DFT results

Crystal  Symmetry  Functional  Remark  Result  measured
SrPdRhO₆  P312  DFT-HSE06  -  high-frequency relative permittivity 10.6; refraction index 3.25; birefringence δ 1.475; below-gap reflectance 0.281; electronic polarizability α_e 22.6 Å³ per formula unit  -
Mg₄Nb₂O₉  P3̄c1  DFT-r2SCAN  -  high-frequency relative permittivity 3.80; ε_0 − ε_∞ 9.39; refraction index 1.95; birefringence δ 0.019; below-gap reflectance 0.104; electronic polarizability α_e 18.6 Å³ per formula unit  -
Na₂Y₂B₂TeO₁₀  P2₁/c  DFT-HSE06  -  high-frequency relative permittivity 3.05; refraction index 1.75; birefringence δ 0.019; below-gap reflectance 0.074; electronic polarizability α_e 19.9 Å³ per formula unit  -
CoC₄O₄·4H₂O  C2/c  DFT-HSE06  -  high-frequency relative permittivity 2.63; refraction index 1.62; birefringence δ 0.266; below-gap reflectance 0.056; electronic polarizability α_e 16.0 Å³ per formula unit  -
Ba₄SnF₁₀  I4/m  DFT-r2SCAN  has imaginary modes  high-frequency relative permittivity 2.50; refraction index 1.58; birefringence δ 0.002; below-gap reflectance 0.051; electronic polarizability α_e 22.8 Å³ per formula unit; frequency of the highest polar LO mode 341 cm-1  -
Li₃GaN₂ (lithium gallium nitride)  Ia3̄  DFT-r2SCAN  -  high-frequency relative permittivity 4.75; ε_0 − ε_∞ 5.99; refraction index 2.18; birefringence δ 0.000; below-gap reflectance 0.138; electronic polarizability α_e 7.24 Å³ per formula unit  -
Li2WO3(TeO3)  P21/c  DFT-r2SCAN  -  high-frequency relative permittivity 3.82; ε_0 − ε_∞ 10.4; refraction index 1.96; birefringence δ 0.195; below-gap reflectance 0.104; electronic polarizability α_e 14.1 Å³ per formula unit  -
CaB₂S₄  Cccm  DFT-r2SCAN  -  high-frequency relative permittivity 4.98; ε_0 − ε_∞ 3.75; refraction index 2.23; birefringence δ 0.218; below-gap reflectance 0.145; electronic polarizability α_e 17.2 Å³ per formula unit  -
Ba2YAlS5  Cmc21  DFT-HSE06  -  high-frequency relative permittivity 4.72; refraction index 2.17; birefringence δ 0.072; below-gap reflectance 0.136; electronic polarizability α_e 30.9 Å³ per formula unit  -
ZnCo₂Se₄  Fd3̄m  DFT-r2SCAN  -  high-frequency relative permittivity 14.7; ε_0 − ε_∞ 0.77; refraction index 3.84; birefringence δ 0.000; below-gap reflectance 0.344; electronic polarizability α_e 25.4 Å³ per formula unit  -
La₃CrN₅  I4/mcm  DFT-HSE06  -  high-frequency relative permittivity 8.45; refraction index 2.91; birefringence δ 0.116; below-gap reflectance 0.238; electronic polarizability α_e 22.6 Å³ per formula unit  -
β-zirconium nitride iodide  -  DFT-HSE06  -  high-frequency relative permittivity 6.36; refraction index 2.52; birefringence δ 0.240; below-gap reflectance 0.187; electronic polarizability α_e 9.67 Å³ per formula unit  -
scheelite-type yttrium orthovanadate  I4₁/a  DFT-HSE06  -  high-frequency relative permittivity 4.33; refraction index 2.08; birefringence δ 0.083; below-gap reflectance 0.123; electronic polarizability α_e 8.89 Å³ per formula unit  YVO4 (I41/amd): refractive index 1.97 (at 800 nm); YVO4 (tetragonal, I41/amd): size of the birefringence 0.23 (single crystal, at 589 nm)
Al(OH)2Cl·2H2O  C2/c  r2SCAN and r2SCAN+rVV10  -  high-frequency relative permittivity 2.31; ε_0 − ε_∞ 2.52; refraction index 1.52; birefringence δ 0.043; below-gap reflectance 0.042; electronic polarizability α_e 8.77 Å³ per formula unit  -
linarite (PbCu(SO₄)(OH)₂)  -  r2SCAN+rVV10 and HSE06  -  high-frequency relative permittivity 3.29; ε_0 − ε_∞ 9.96; refraction index 1.81; birefringence δ 0.049; below-gap reflectance 0.084; electronic polarizability α_e 12.6 Å³ per formula unit  refractive index 1.83 (linarite, at 589 nm, birefringent, single value), size of the birefringence 0.05 (linarite)
TaMo₂O₆  P4₂nm  DFT-HSE06  -  high-frequency relative permittivity 7.76; refraction index 2.79; birefringence δ 0.105; below-gap reflectance 0.222; electronic polarizability α_e 17.6 Å³ per formula unit  -
Ba₂ScAlS₅  Cmc2₁  DFT-HSE06  -  high-frequency relative permittivity 4.90; refraction index 2.21; birefringence δ 0.085; below-gap reflectance 0.143; electronic polarizability α_e 30.2 Å³ per formula unit  -
SrLaMnSnO6  P1  DFT-HSE06  -  high-frequency relative permittivity 4.45; refraction index 2.11; birefringence δ 0.082; below-gap reflectance 0.127; electronic polarizability α_e 16.4 Å³ per formula unit  -
K₂ZnSi₂O₆  C222₁  DFT-HSE06  -  high-frequency relative permittivity 2.48; refraction index 1.58; birefringence δ 0.017; below-gap reflectance 0.050; electronic polarizability α_e 12.4 Å³ per formula unit  -
Lu₃AlO₆  Cmc2₁  DFT-HSE06  -  high-frequency relative permittivity 3.58; refraction index 1.89; birefringence δ 0.018; below-gap reflectance 0.095; electronic polarizability α_e 13.6 Å³ per formula unit  -
Ba₃NiTa₂O₉ (barium nickel tantalate)  P3̄m1  DFT-HSE06  -  high-frequency relative permittivity 4.34; refraction index 2.08; birefringence δ 0.015; below-gap reflectance 0.123; electronic polarizability α_e 25.6 Å³ per formula unit  -
Ba₈CaB₆N₁₂  Pm3̄m  DFT-r2SCAN  has imaginary modes  high-frequency relative permittivity 4.14; ε_0 − ε_∞ 14.3; refraction index 2.04; birefringence δ 0.000; below-gap reflectance 0.116; electronic polarizability α_e 60.6 Å³ per formula unit  -
SrAgBiS₃  P2₁/m  DFT-HSE06  -  high-frequency relative permittivity 7.22; refraction index 2.69; birefringence δ 0.362; below-gap reflectance 0.209; electronic polarizability α_e 23.5 Å³ per formula unit  -
Ca2TaWN5  Cmc21  DFT-HSE06  -  high-frequency relative permittivity 6.42; refraction index 2.53; birefringence δ 0.484; below-gap reflectance 0.188; electronic polarizability α_e 18.5 Å³ per formula unit  -
3R-tungsten disulphide  R3m  r2SCAN and r2SCAN+rVV10  -  high-frequency relative permittivity 10.7; ε_0 − ε_∞ 0.02; refraction index 3.27; birefringence δ 1.307; below-gap reflectance 0.283; electronic polarizability α_e 9.91 Å³ per formula unit  electronic permittivity 6.8 (3R, along c, 77 K, derived from reflectance at 0.83 um, liquid-nitrogen temperature); WS2 (P63/mmc): refractive index 3.75 (at 1550 nm, in the basal plane, spectroscopic ellipsometry), size of the birefringence 1.31 (roughly, optically negative, for light of 1,550 nm, by spectroscopic ellipsometry, on exfoliated multilayer flakes)
Cs₂TlBiF₆  Fm3̄m  DFT-HSE06  -  high-frequency relative permittivity 2.65; refraction index 1.63; birefringence δ 0.000; below-gap reflectance 0.057; electronic polarizability α_e 19.8 Å³ per formula unit  -
Sn₃S₄  C2/m  r2SCAN and r2SCAN+rVV10  -  high-frequency relative permittivity 13.1; ε_0 − ε_∞ 23.6; refraction index 3.63; birefringence δ 0.242; below-gap reflectance 0.322; electronic polarizability α_e 32.4 Å³ per formula unit  -
Cu2ZrSe2S  C2/m  DFT-r2SCAN  -  high-frequency relative permittivity 9.97; ε_0 − ε_∞ 4.94; refraction index 3.16; birefringence δ 0.488; below-gap reflectance 0.269; electronic polarizability α_e 22.0 Å³ per formula unit  -
melilite-type Ba₂ZnGe₂OS₆  -  DFT-HSE06  -  high-frequency relative permittivity 4.26; refraction index 2.06; birefringence δ 0.043; below-gap reflectance 0.120; electronic polarizability α_e 37.4 Å³ per formula unit  -
1T-zirconium(IV) sulfide  -  r2SCAN and r2SCAN+rVV10  -  high-frequency relative permittivity 8.09; ε_0 − ε_∞ 22.0; refraction index 2.85; birefringence δ 0.842; below-gap reflectance 0.230; electronic polarizability α_e 11.5 Å³ per formula unit  electronic permittivity 9.23 (CdI2 type, in the basal plane, 298 K, infrared reflectance), refractive index 3.14 (at 589 nm, middle principal value)
FeV₂O₄  I4₁/a  DFT-HSE06  -  high-frequency relative permittivity 5.01; refraction index 2.24; birefringence δ 0.001; below-gap reflectance 0.146; electronic polarizability α_e 10.4 Å³ per formula unit  -
Nb₂O₂F₃  C2/c  DFT-HSE06  -  high-frequency relative permittivity 5.54; refraction index 2.35; birefringence δ 0.640; below-gap reflectance 0.163; electronic polarizability α_e 13.0 Å³ per formula unit  -